formula  space group  system  method  result  measured
rhombohedral perovskite AlLaO<sub>3</sub>  -  -  PET-OMat-S (machine-learned potential)  orientation-averaged phonon thermal conductivity at 300 K 7.090 W/(m·K); κ<sub>lat</sub> ⊥ c at 300 K 6.667 W/(m·K); phonon thermal conductivity along the c-axis at 300 K 7.936 W/(m·K); isotopically pure lattice thermal conductivity κ<sub>pure</sub> at 300 K, averaged over x, y and z 7.096 W/(m·K)  thermal conductivity 0.32 W/(cm K) (single crystal, substrate at superconducting YBCO bolometer operating temperature), thermal conductivity 9 W/(m K) (295 K), thermal conductivity 11.5 W/(m K) (295 K, dc heated bar)
TiTlAu<sub>3</sub>S<sub>4</sub>  P-43m  -  HSE06  computed E<sub>gap</sub> 1.7 eV  -
Al4SiC4  P63mc  -1.5% biaxial strain in the (0001) plane  LDA  computed E<sub>gap</sub> 1.1 eV  unstrained Al4SiC4 (hexagonal, P63mc): band gap 2.4 eV (single crystal, UV-Vis-NIR transmittance)
NiInF<sub>6</sub>  R-3  +1.5% uniaxial strain along [0001]  r2SCAN+rVV10  maximum local spin moment 2.248 μ_B  -
Fr2PtH2  I4/mmm  -  PBEsol  mean atomic volume 26 Å³ per atom  -
GaCuTeS  Cc  -  HSE06  maximum phonon frequency at Γ (simulation cell) 328.1 cm^-1; E<sub>mix</sub> (ref. CuGaS<sub>2</sub> and CuGaTe<sub>2</sub>, both I-42d) 38.89 meV/atom  -
GaAg<sub>2</sub>Ce  Fm-3m  -  r2SCAN  elastic stiffness c12 66.34 GPa; elastic stiffness c44 4.73 GPa; maximum local spin moment 0.943 μ_B; isotropic Poisson ratio (VRH) 0.455; polycrystalline longitudinal sound velocity 3.167 km/s; v<sub>t</sub> (polycrystal) 0.912 km/s  -
LaYO3  Imma  -  GW (G₀W₀@HSE06)  computed E<sub>gap</sub> 5.6 eV  -